DFT results

formula & space group & case & theory & remark & result & expt. \\
\hline
InGaN$_2$ & P3m1, no. 156 & - & BLYP & - & softest optical mode frequency at q = 0 (negative if unstable) 107.1 cm-1 & - \\
HgZnS$_2$ & P3m1, no. 156 & +1% biaxial strain in (10$\bar{1}$0), no Poisson relaxation & Stillinger-Weber (force field) & without LO-TO splitting & highest Γ-point phonon frequency 438 cm-1 & - \\
w-boron nitride & P6$_3$mc, no. 186 & uniaxial strain ∥ [11$\bar{2}$0]: +2% & GGA-PBEsol & without LO-TO splitting & highest Γ-point phonon frequency 1107 cm-1 & unstrained BN (hexagonal layered (h-BN), P63/mmc): highest zone-centre phonon 1365 cm⁻¹ (powder, Raman spectroscopy) \\
Ba2CoMoO6 & Fm-3m & - & LAK & - & total magnetic moment per atom 0.30 μ_B/atom & - \\
Sn$_2$GeSi & P3m1, no. 156 & - & MS2 & doubtful: it includes the strain energy of another functional's geometry & formation energy 0.13 eV per atom & - \\
InGaAlN3 & Cm & - & GGA-PBEsol & - & m$_e$* 0.16 mₑ & - \\
Cu$_2$Co$_2$N & P4/mmm, no. 123 & - & GGA-PBE & - & mean atomic volume 10.9 Å3/atom & - \\
V$_2$TaNbO$_8$ & Immm, no. 71 & - & revPBE & - & electronic density of states near the Fermi level (within about 0.4 eV) 0.513 states/eV per atom; near-E$_F$ spin polarization 89.60 %; maximum atom-resolved spin moment 1.392 μB & - \\
TiTa$_2$ & P$\bar{3}$m1, no. 164 & - & LDA & - & calculated band-gap energy 0.00 eV & - \\
NiBNP & P$\bar{6}$m2, no. 187 & +1.2% (0001) biaxial strain & rev-vdW-DF2 & doubtful & Fermi velocity averaged over the Fermi surface 2.806 10⁵ m/s & - \\
HfSSe & P3m1, no. 156 & - & PBE+D3(BJ) & - & unit cell dimension a 3.656 Å; c-axis length 5.925 Å; calculated density 7.010 g/cm³; average nearest-neighbor distance 2.579 Å; d$_{min}$(Hf–first shell) 2.534 Å; distance from hafnium to the furthest atom in its first coordination sphere 2.668 Å & - \\
silver & - & - & rSCAN & - & electronic density of states near the Fermi level (within about 0.2 eV) 0.257 states/eV per atom; Fermi velocity averaged over the Fermi surface 14.76 10⁵ m/s & - \\
CoCu$_2$Al$_2$ & R3m, no. 160 & - & PET-OMat-S (machine-learned potential) & - & G$_{VRH}$ 48.66 GPa; polycrystalline Young's modulus (Hill) 128.7 GPa; C11 173.9 GPa; C12 97.75 GPa; C13 77.30 GPa; C33 234.6 GPa & - \\
silica & Pccn, no. 56 & +3% (100) biaxial strain & r²SCAN & doubtful & strain energy per atom 15.59 meV/atom & - \\
Pb$_3$ZrTi$_2$O$_9$ & Pmm2, no. 25 & +0.5% (001) biaxial strain & GGA-PBEsol & - & strain energy per atom 0.351 meV/atom; mean biaxial stress (tension positive) 0.835 GPa & - \\
Ag$_3$Cu$_3$Sn$_2$ & R3m, no. 160 & - & SevenNet-l3i5 (machine-learned potential) & - & formation energy 0.05 eV per atom & - \\
lithium perrhenate & Fd$\bar{3}$m, no. 227 & - & r²SCAN & - & mean atomic volume 13.6 Å3/atom & LiReO4 (P-1): volume 14.47 Å³/atom (diffraction) \\
Mo$_3$Ni & Pm$\bar{3}$m, no. 221 & - & GGA-PBEsol & doubtful & G$_{VRH}$ 86.12 GPa; polycrystalline Young's modulus (Hill) 232.9 GPa; C11 313.4 GPa; C12 237.5 GPa; ν (Hill average) 0.352; polycrystalline P-wave velocity 6.074 km/s & - \\
WPdSi & I4mm, no. 107 & - & PET-OMat-S (machine-learned potential) & - & formation energy -0.02 eV per atom & - \\
PbZnSe$_2$ & - & two-dimensional (2D) nanosheet & LDA & doubtful & E$_{vac}$ − E$_{VBM}$ 6.27 eV & - \\
sinoite (disilicon dinitride oxide) & - & -3% biaxial strain in (010), no Poisson relaxation & PET-OMat-S (machine-learned potential) & without LO-TO splitting & highest Γ-point phonon frequency 1078 cm-1 & - \\
GeSiO$_4$ & C2, no. 5 & - & LDA & - & mean atomic volume 14.3 Å3/atom & - \\
PbTi$_2$SnO$_6$ & Fm$\bar{3}$m, no. 225 & - & GGA-PBE & - & harmonic mean of the directional hole effective masses 0.398 mₑ & - \\
Hg$_2$ClI & I4mm, no. 107 & uniaxial strain ∥ [110]: +3% & LDA & - & softest optical mode frequency at q = 0 (negative if unstable) 20.23 cm-1 & - \\